Simulation summary

According to r²SCAN, UAsS (space group #129) has a bulk elastic modulus of 86 GPa. In the lab, UAsS (P4/nmm) shows a bulk modulus of 105 GPa (high-pressure energy-dispersive X-ray diffraction).
At the r²SCAN+U level, WZn2CuO6 (space group #14) shows an average spin moment per Cu atom including induced moments of 1 Bohr magnetons.
According to r²SCAN, AlTiIr2 (space group #139) has an electronic density of states at the Fermi level N(E_F) of 0.22 per eV per atom.
According to r²SCAN, BeK2Si4O10 (space group #14) has an avg. Bader vol. (K) of 20.8 Å3, an avg. Bader vol. (Be) of 1.4 Å3, an avg. Bader vol. (Si) of 2.8 Å3 and an avg. Bader vol. (O) of 17.6 Å3.